DFT results

[DFT (LDA)] white tin (Sn), (101) surface, 22.7 Å thick film: work function = 4.37 eV [expt.: Sn (I41/amd): work function 4.42 eV]